With r²SCAN, we obtain for MgCdHg2S4 [Pmm2] a volume of 25 Å³ per atom.
With PBE, we obtain for rhombohedral Nb$_{5}$C$_{2}$N$_{3}$ [R-3m] a volume of 11 Å³ per atom.
Calculations on tetragonal MnCo$_{4}$Ni$_{3}$ [P-4m2] (-2% uniaxial deformation along [001]) with MEAM (force field) yield a volume of 11 Å³ per atom.
With PET-OMAD-S (machine-learned potential), we obtain for B1 lithium chloride (ε$_{biax}$ = +1% in the (110) plane) a volume of 16 Å³ per atom. In the lab, unstrained LiCl (Fm-3m) shows a volume of 17.00 Å³/atom (diffraction).
With PBE+D3(BJ), we obtain for rhombohedral NbSTe [R3m] a volume of 22 Å³ per atom.
With MACE-MPA-0 (machine-learned potential), we obtain for chalcopyrite silver gallium diselenide [I-42d] a volume of 26 Å³ per atom. Measurements on it find a volume of 24.26 Å³/atom (diffraction).
With rev-vdW-DF2, we obtain for 1T-tantalum(IV) selenide a volume of 22 Å³ per atom. Experiment gives TaSe2 (P63/mmc) a volume of 21.67 Å³/atom (diffraction).
Calculations on BiSb3SeTe5 [R3m] (-1.5% uniaxial strain along [1-100]) with PBE+D3(BJ) yield a volume of 31 Å³ per atom.
Calculations on WMoSe2Te2 [P21/m] (-0.8% biaxial strain in the (001) plane) with PBE+D3(BJ) yield a volume of 23 Å³ per atom.
Calculations on trigonal RbAgI$_{2}$ [P-3m1] (P = 2 GPa) with PBE yield a volume of 36 Å³ per atom.
With r²SCAN, we obtain for trigonal GaAlN$_{2}$ [P3m1] a volume of 11 Å³ per atom.
With PET-OMat-S (machine-learned potential), we obtain for Pb3C2Ge [P3m1] a volume of 23 Å³ per atom.